With optB86b-vdW, we obtain for a 2D form of 3R-molybdenum disulfide [R3m] (2 layers thick) (remark: doubtful) an ionization energy of 5.58 eV. In experiments on MoS2 (2H monolayer, P63/mmc), the ionisation energy is 6.02 eV (monolayer, UPS).

Calculations on a neutral Se-site vacancy (site 1 of 3) in trigonal Hf₂ZrSe₆ [P3̄m1] (36-atom simulation cell) with PBE+D3(BJ) (remark: doubtful: the moment doesn't fit the electron count, so bands are partly filled on this k-mesh) yield a total spin magnetic moment of the cell of 1.655 Bohr magnetons and a largest on-site spin moment of 0.226 Bohr magnetons.

With DFT (PBEsol), we obtain for the (112̄0) surface of trigonal In₂NAs [P3m1] (3.9 Å slab) a CBM depth below vacuum of 3.78 eV.

Calculations on the (112̄0) surface of hexagonal NiMoP₂ [P6₃/mmc] (8.3 Å slab) with DFT (PBE) yield an average DOS within approximately ±0.2 eV of the Fermi level of 0.565 states/eV per atom.

Calculations on hexagonal In₂Bi [P6₃/mmc] with DFT (PBEsol) yield an average DOS within approximately ±0.4 eV of the Fermi level of 0.442 states/eV per atom.

With DFT (LDA), we obtain for Sb substituting for Se (site 4 of 5) in trigonal ordered Hf₀.₂Ti₀.₈Se₂ [P3̄m1] (with 3.33% antimony) an average DOS within approximately ±0.4 eV of the Fermi level of 0.384 states/eV per atom.

Calculations on a neutral Al-site vacancy (next to 1 Al and 3 Se) in hexagonal ordered AlSe₀.₅S₀.₅ [P6̄m2] (32-atom supercell, referenced to the pure elements) with r²SCAN+D3(BJ) (remark: doubtful: it includes the strain energy of another functional's geometry) yield a formation enthalpy of 2.88 eV.

With PBE+D3(BJ), we obtain for Te substituting for Br (next to 2 Cd) in CdMgBr2I2 [Pmm2] (12.5% Te) a calculated largest Eg near the Fermi energy of 1.558 eV and a calculated E_gap (HOMO-LUMO) of 0.553 eV.

Calculations on Ag2CuAl2 [Immm] with DFT (PBE) (remark: without LO-TO splitting) yield a highest phonon wavenumber at q = 0 (without LO–TO splitting) of 269 cm⁻¹.

With DFT (r2SCAN), we obtain for triclinic HfTiW₂O₈ [P1] a volume of 10.5 Å^3/atom.

With DFT (LDA), we obtain for the (001) surface of orthorhombic NiGe [Pnma] (8.5 Å film) a mean nearest-neighbor separation of 2.313 Å, a geometric slab thickness excluding atomic radii of 7.405 Å and a minimum distance between any two atoms of 2.303 Å.

With PBE+D3(BJ), we obtain for a 2D form of orthorhombic silicon diphosphide [Pbam] (1-layer) a cleaving energy of 0.44 J/m^2.

Calculations on the (110) surface of CsCl-type ScRu (13.6 Å slab) with PW91 yield an average DOS within approximately ±0.2 eV of the Fermi level of 0.880 states/eV per atom.

Calculations on a neutral Zn-site vacancy in hexagonal Zr₄ZnGeC₂ [P6̄m2] (32-atom supercell, referenced to the pure elements) with DFT (PBE) yield a formation enthalpy of 1.51 eV.

Calculations on As substituting for S in monoclinic ordered SnS₀.₄Se₀.₆ [C2/m] (1-in-6 replacement) with DFT (PBE) yield a substitution energy E_sub of 0.99 eV.

Calculations on a 2D form of CdI2-type hafnium diselenide (4 layers thick) with DFT (PBE) yield a CBM depth below vacuum of 5.05 eV.

With DFT (PBEsol), we obtain for tetragonal BaCo₂As₂ [I4/mmm] a lattice parameter a of 3.821 Å, a c of 12.77 Å, a ρ_calc of 7.213 g/cm3, a mean nearest-neighbor separation of 2.500 Å and a minimum distance between any two atoms of 2.297 Å. Experimentally, it has a = 3.957, c = 12.67 Å (ThCr2Si2-type body-centred tetragonal, diffraction).

With HSE06@PBE, we obtain for a 2D form of trigonal ordered GaTe₀.₅Se₀.₅ [P3m1] (1-layer) a calculated electronic band gap of 1.93 eV. Measurements on GaTe0.5Se0.5 (alloy, monoclinic, C2/m) find a band gap of 1.8 eV (nanostructure, photoluminescence).

With hybrid DFT (HSE06), we obtain for the (101̄0) surface of indium nitride (12.4 Å slab) an ionization energy of 5.62 eV.

With PBE+D3(BJ), we obtain for a 2D form of rhombohedral ScSbSe₂Te [R3m] (1-layer) a calculated Eg (direct) of 1.360 eV.

Calculations on tetragonal Ti₂Nb₂CN₃ [I4/mmm] with DFT (PBEsol) (remark: doubtful: it includes the strain energy of another functional's geometry) yield a heat of formation of -1.57 eV/atom.

Calculations on Pb2SSe [R-3m] with SCAN yield a calculated electronic band gap of 0.67 eV. As measured, PbS0.5Se0.5 (alloy, Fm-3m) has a band gap of 0.33 eV (300 K).

With DFT (PBEsol), we obtain for the (110) surface of tetragonal RuIrZnSn [P4mm] (8.8 Å slab) a surface formation energy of 1.55 J/m^2.

Calculations on monoclinic NbVO₅ [Cm] with DFT (PBEsol) yield a heat of formation of -2.49 eV/atom.

Calculations on Pb substituting for In (site 3 of 3) in ScIn3O6 [R3] (1 in 12) with DFT (LDA) yield a total spin magnetic moment of the cell of 0.924 Bohr magnetons and a largest on-site spin moment of 0.210 Bohr magnetons.

Calculations on Si substituting for Ge (site 2 of 2) in monoclinic SnGe₂N₄ [P2₁/m] (1-in-8 replacement) with DFT (LDA) yield a calculated largest Eg near the Fermi energy of 1.471 eV and a calculated E_gap (HOMO-LUMO) of 1.471 eV.

Calculations on the (112̄0) surface of hexagonal cobalt(II) selenide [P6₃/mmc] (8.9 Å slab) with DFT (PBE) yield an average DOS within approximately ±0.4 eV of the Fermi level of 0.839 states/eV per atom.

Calculations on a 2D form of SiGe₃H (H → F in the outermost H layer) with hybrid DFT (HSE06) yield a calculated Eg (direct) of 0.930 eV.

Calculations on a 2D form of gamma-indium monoselenide (1-layer) with r²SCAN+D3(BJ) yield a conduction-band effective mass of 0.20 m₀.

Calculations on a sheet of 2H-PbI2 [P-3m1] (2 layers) with DFT (LDA) yield a conduction-band effective mass of 0.24 m₀.

With DFT (PBEsol), we obtain for a sheet of Ti2Sn2Te3SSe4 (remark: doubtful: it includes the strain energy of another functional's geometry) a mixing enthalpy ΔH_mix with respect to TiSnS₂Se₂ and TiSnTe₂Se₂ in the same 2D structure of -0.657 meV per atom.

Calculations on the (100) surface of monoclinic Fe₂Ni [C2/m] (6.1 Å slab) with DFT (PBEsol) yield a net spin moment of 1.99 μB per atom.